NaTbO2 (space group R-3m)
functional: HSE06
maximum atom-resolved spin moment: 5.881 μ_B

UCu₂Si₂ (space group I4/mmm)
functional: HSE06
maximum atom-resolved spin moment: 2.372 μ_B
observed: ordered moment 2 μB (for U, neutron powder diffraction)

CoCr₂TiSe₆ (space group R3)
functional: r2SCAN
maximum atom-resolved spin moment: 3.050 μ_B

Co₂Pt (space group C2/m), FM configuration
functional: LDA
maximum atom-resolved spin moment: 1.810 μ_B

FeTlO₃ (space group R3̄)
functional: r2SCAN
maximum atom-resolved spin moment: 2.416 μ_B

C₁₄H₁₀Br₄FeS₉ (space group P1̄)
functional: r²SCAN0
maximum atom-resolved spin moment: 4.102 μ_B

CeIrAl4Ge2 (space group P4/mmm)
functional: PBEsol+SOC
maximum atom-resolved spin moment: 0.404 μ_B
maximum on-site orbital magnetic moment (absolute value): 0.415 μ_B

Cd₂FeHgTe₄ (space group Pmm2)
functional: r2SCAN
maximum atom-resolved spin moment: 3.426 μ_B

rambergite (MnS), under 1 GPa pressure
functional: r2SCAN
remark: not the ground state
maximum atom-resolved spin moment: 4.372 μ_B
observed: MnS (wurtzite, P63mc) at ambient pressure: ordered moment 5 μB (for Mn)

CoAu₇Si₂ (space group I4/mmm)
functional: PBEsol
maximum atom-resolved spin moment: 1.842 μ_B

BaCa₅Ir₂O₁₂ (space group P1)
functional: HLE16
maximum atom-resolved spin moment: 1.533 μ_B

MnSbS₂Br (space group C2/m), biaxial ε∥ = -2%, (001) plane
functional: PBEsol
maximum atom-resolved spin moment: 4.305 μ_B
E_strained − E_unstrained: 5.598 meV per atom
⟨σ∥⟩ (tension positive): -2.037 GPa

VPtS4 (space group Cm), spins 120° spiral
functional: rev-vdW-DF2
maximum atom-resolved spin moment: 0.626 μ_B
total energy difference ΔE relative to the FM-initialised state: 31.19 meV per V atom

PbBi₃Fe₃TiO₁₂ (space group R3)
functional: r2SCAN
maximum atom-resolved spin moment: 4.021 μ_B

Ce2GeCl2 (space group P-3m1), at 8 GPa
functional: HSE06+D3(BJ)
maximum atom-resolved spin moment: 0.975 μ_B

α-O, under 1.5 GPa pressure
functional: LDA
maximum atom-resolved spin moment: 1.000 μ_B